formula	space group	case	method	calculated smallest valence-to-conduction band gap at the same k-point [eV]	expt.
3C-SiC	-	+2% uniaxial strain along [110]	PBE0	6.312	unstrained SiC (cubic, F-43m): smallest direct gap = 6.0 eV (300 K)
GaBP2	No. 156	+2% biaxial strain in the (0001) plane	HSE06@PBE	1.630	-
rock-salt SrTe	No. 225	-1% uniaxial strain along [001]	HSE06@PBE	3.202	unstrained SrTe (Fm-3m): smallest direct gap = 3.6 eV (optical spectroscopy)
wurtzite CdS	No. 186	-	HSE	1.968	band gap = 2.42 eV (hexagonal)
NaCl-type CaSe	-	-3% biaxial strain in the (001) plane, other dimensions held	GW (G0W0 from PBE)	4.395	unstrained CaSe (Fm-3m): smallest direct gap = 4.9 eV (at an unstated temperature)
ZnO	F-43m	at 6 GPa	HSE06@PBE	2.551	ZnO (zinc blende, F-43m) at ambient pressure: band gap = 3.27 eV
rock-salt CsBr	-	-	HSE06@PBE	5.559	CsBr (Pm-3m): band gap = 7.18 eV
c-BN	-	-4.5% biaxial strain in the (001) plane, other dimensions held	GFN1-xTB (tight binding)	10.36	BN (hexagonal (layered), P63/mmc): smallest direct gap = 6.42 eV (film, 300 K, photocurrent excitation spectroscopy)
zinc-blende AlP	F-43m	-	GW (G0W0 from PBE)	4.221	smallest direct gap = 3.62 eV
NaCl-type SrS	-	+2.4% uniaxial strain along [111]	GGA-PBEsol	2.727	unstrained SrS (NaCl structure, Fm-3m): smallest direct gap = 4.83 eV (2 K, at X)
rutile SnO2	P42/mnm	started as rutile	rSCAN	1.578	band gap = 3.7 eV (rutile)
ZnTe	No. 216	+1.6% biaxial strain in the (001) plane, other dimensions held	HSE06@PBE	2.014	unstrained ZnTe (F-43m): band gap = 2.26 eV